Simulation summary

NbCu2CoAl2 in Pmma, +1% uniaxial strain along [010] / hybrid DFT (HSE06) / DOS near E_F (about ±0.4 eV): 0.376 states/eV per atom / elastic strain energy: 0.462 meV per atom / uniaxial normal stress (compression negative): 0.773 GPa
yttrium iron titanium oxide (Y₄Fe₂TiO₁₀) in I4/mmm / PBE+U / magnetic moment: 0.00 μB/atom
Re2AlGaSi2 in P21/m / HSEsol / calculated energy gap: 0.95 eV
ordered Sc₂Se₁.₅Te₁.₅ in R3̄m, +1.5% equibiaxial strain in (0001) / SCAN+rVV10 / calculated energy gap: 0.80 eV
intermetallic TaVAl₆ in Cmmm, +2% equibiaxial strain in (010) / DFT (r2SCAN) / a: 5.472 angstrom / b: 16.00 angstrom / unit-cell edge length c: 8.548 angstrom / density: 5.243 g/cm^3 / mean nearest-neighbour (NN) spacing: 2.657 angstrom / d_min(V–first shell): 2.614 angstrom
Te₂O₂SeS in Pm, -2% equibiaxial strain in (001) / r²SCAN+D3(BJ) / optical absorption threshold at 10 per micron: 2.525 eV / 589 nm reflectivity: 33.34 % / real part of the complex refractive index at 589 nm: 3.732 / 589 nm extinction coefficient: 0.048 / real part of the complex refractive index at 193 nm: 1.232 / 193 nm extinction coefficient: 1.838
TiAg in Imma / DFT (PBEsol) / E_f: 0.12 eV atom⁻¹; vs lab value: TiAg (P4/nmm): formation enthalpy = -3.199 kJ/mol (powder, direct synthesis calorimetry)
titanium rhodium cobalt germanide (TiRhCoGe) in R3m, +1.6% equibiaxial strain in (0001) / DFT (PBEsol) / (0001) out-of-plane strain: -1.261 %